DFT results

GGA-PBEsol run on BiBaLi4Sb (space group P2/m, #10) finished: mean nearest-neighbour (NN) distance of bismuth for a coordination number of 7 = 2.921 Å, mean nearest-neighbour (NN) distance of antimony for a coordination number of 7 = 2.882 Å
GGA-PBEsol run on HfIr2Zn (space group Fm-3m) finished: E_f = -0.7 eV atom⁻¹
HISS run on Ag3Mg4Ge (space group R-3m, #166) finished: electronic DOS in a window of about ±0.4 eV centered on the Fermi energy = 0.228 states/eV per atom
DFT-LDA run on Cu2MgSiSTe3 (space group Cm, #8) finished: hole conductivity effective mass (directional harmonic mean) = 0.288 m_e
PET-OMAD-S (machine-learned potential) run on Li6AsPS2Se6 (space group Cm, #8) finished: volume per atom = 22 Å^3/atom
r2SCAN+D3(BJ)-ATM run on HfZr3O8 (space group C222), Sc substituting for Zr (site 1 of 2), 1 in 12 finished: net magnetic moment of the simulation cell (spin only) = 0.999 μ_B, largest local magnetic moment (spin contribution) = 0.105 μ_B
r2SCAN+D4 run on Ag6Cu5Al (space group Amm2), neutral B interstitial, 36-atom cell, from the pure elements finished: formation energy = 1.3 eV
HISS run on Ir7Cu (space group Fm-3m) finished: electronic DOS in a window of about ±0.4 eV centered on the Fermi energy = 0.680 states/eV per atom
r2SCAN+D3(BJ) run on LiZnCl3 (space group Cmc21), sheet, 3 layers finished: hole conductivity effective mass (directional harmonic mean) = 4.617 m_e
r²SCAN run on In2IrO6 (space group P4_2/mnm, #136) finished: volume per atom = 12 Å^3/atom
HISS run on Heusler FeCo2Si finished: electronic DOS in a window of about ±0.4 eV centered on the Fermi energy = 0.104 states/eV per atom, spin polarization around the Fermi energy = 99.94 %, largest local magnetic moment (spin contribution) = 3.363 μ_B [lab value: ordered moment = 2.6 μB (L2_1 full Heusler, for Fe, 300 K, XMCD at L2)]
r²SCAN run on Al6CuNi3Ru2 (space group P4mm, #99), neutral Ru monovacancy (V_Ru) (site 1 of 2), pure-element reservoirs, 48-atom supercell (remark: doubtful) finished: formation energy = 1.5 eV
HSE run on Ti2CaSrO6 (space group I-42m, #121), (1 0 0) face, 8.1 Å thick layer finished: computed lowest direct bandgap = 3.913 eV
r²SCAN run on cadmium(II) telluride (space group P4_2/mnm, #136), (1 0 0) face, 11.9 Å thick layer finished: electron affinity χ = 3.9 eV [lab value: CdTe (cubic, F-43m): electron affinity = 4.4 eV]
r²SCAN run on Sn2Al2Ba (space group I4/mmm, #139) (remark: doubtful: it includes the strain energy of another functional's geometry) finished: E_f = -0.3 eV atom⁻¹
GGA-PBEsol run on BaPdCuGa2 (space group P4/nmm), (110) surface, 6.5 Å film finished: computed band-gap energy = 0.0 eV
BEEF-vdW run on MoNb11 (space group Cmmm, #65), (0 1 0) face, 13.8 Å thick layer finished: electronic DOS in a window of about ±0.2 eV centered on the Fermi energy = 1.357 states/eV per atom
HSE run on hexagonal GST147, C substituting for Ge (C_Ge), 1 in every 4 substituted finished: computed largest E_g near the Fermi energy = 0.584 eV, computed electronic gap between occupied and empty levels = 0.584 eV [lab value: GeSb4Te7 (amorphous): optical gap = 0.5 eV (film, optical transmission)]
r²SCAN run on NiSiP2 (space group P-4m2, #115), neutral Si-on-P antisite (Si_P), supercell of 32 atoms finished: electronic DOS in a window of about ±0.4 eV centered on the Fermi energy = 0.387 states/eV per atom
r²SCAN run on GaIn4Mg2 (space group P1, #1) finished: a = 6.389 Å, b lattice parameter = 7.083 Å, c lattice constant = 7.843 Å
BEEF-vdW run on MoVSe4 (space group Pmma) finished: volume per atom = 22 Å^3/atom
SCAN+rVV10 run on Ir4Ru (space group I4/m, #87), (1 1 0) face, 4.3 Å thick layer finished: WF = 5.2 eV
HSE06+D3 run on cadmium diiodide (space group P-3m1, #164), isolated sheet, 3 ML finished: computed lowest direct bandgap = 3.508 eV [lab value: CdI2 (P63mc): smallest direct gap = 3.8 eV (at an unstated temperature, by optical reflectivity, on a single crystal)]
MACE-MPA-0 (machine-learned potential) run on NiIrTiSc (space group F-43m, #216), (1 1 0) face, 10.9 Å thick layer finished: surface energy σ = 1.4 J m-2